First-principles data

DFT-PBEsol gives tetragonal yttrium niobate a volume of 12.1 Å³/atom. When YNbO4 (C2/c) is measured, the volume is 12.36 Å³/atom (diffraction).
DFT-r2SCAN predicts that ZrVCoSi2 [I-4m2, no. 119] has a volume of 14.7 Å³/atom.
DFT-PBEsol gives Ag2MgZnAs2 [P-4m2, no. 115] a volume of 19.6 Å³/atom.
r2SCAN+SOC gives rhenium triboride (ReB3) [R-3m, no. 166] a volume of 9.1 Å³/atom.
r2SCAN+rVV10 gives HfZrPtS6 [P3m1, no. 156] a volume of 21.3 Å³/atom.
r2SCAN+rVV10 predicts that NaSe2F2 [C2/m] has a volume of 17.8 Å³/atom.
DFT-HSE06 gives Cu2MgSiSe2Te2 [C2, no. 5] a volume of 25.0 Å³/atom.
DFT-PBEsol gives Cd4SiGeO8 [F-43m, no. 216] a volume of 12.1 Å³/atom.